First-principles data

At the HSE06@PBE level, monoclinic SnSi5C6 (space group C2) (at 5 GPa) shows a calculated smallest direct gap of 2.354 eV.

According to PBEsol, AgYO2 (space group P63/mmc) (-1% biaxial strain in the (11-20) plane) has a calculated smallest direct gap of 2.921 eV.

At the PBE0@PBE level, tetragonal KLaSn2O6 (space group P4/mmm) shows a calculated smallest direct gap of 4.446 eV.

At the r2SCAN level, Al3InGa2N6 (space group P3m1) shows a calculated smallest direct gap of 1.409 eV.

When unstrained CaF2 (Fm-3m) is measured, the smallest direct gap is 12.1 eV (far-UV reflectance). At the PBEsol level, α-CaF2 (-1% biaxial strain in the (001) plane) shows a calculated smallest direct gap of 7.507 eV.

According to PBE, monoclinic SnGe3Si2N8 (space group Pm) (+3.6% biaxial strain in the (001) plane, other dimensions held) has a calculated smallest direct gap of 1.581 eV.

At the HSE06@PBE level, trigonal AlBNP (space group P3m1) shows a calculated smallest direct gap of 2.171 eV.

According to PBE0@PBE, Mg2SSe (space group P-4m2) (-1% uniaxial strain along [110]) has a calculated smallest direct gap of 4.474 eV.